cubic germanium(II) telluride | PET-MAD-S 1.6 (machine-learned potential) | Voigt–Reuss–Hill shear modulus 37.14 GPa | E_Hill 89.05 GPa | c11 147.2 GPa | c12 0.33 GPa | c44 22.65 GPa | Voigt-Reuss-Hill Poisson ratio ν_VRH 0.199 [experimental value: GeTe (R3m): shear modulus = 23.4 GPa (ultrasonic pulse-echo time of flight), Young's modulus = 50.9 GPa (resonant ultrasound spectroscopy at room temperature), Poisson's ratio = 0.27 (resonant ultrasound spectroscopy at room temperature)]
FeCo₆Pt₇ [P4/mmm] | MACE-MPA-0 (machine-learned potential) | Voigt–Reuss–Hill shear modulus 108.5 GPa | E_Hill 281.7 GPa | c11 423.4 GPa | c12 111.0 GPa | c13 181.7 GPa | c33 306.2 GPa